DFT (PBEsol) run on C2 Cd1 Hf3 (P6₃/mmc), +0.8% biaxial strain parallel to (112̄0) finished: volume = 15.7 Å³/atom
hybrid DFT (HSE06) run on Na₃ScF₆ (sodium hexafluoroscandate) (Fm3̄m) finished: volume = 14.6 Å³/atom; vs expt.: Na3ScF6 (P21/c): volume 13.20 Å³/atom (diffraction)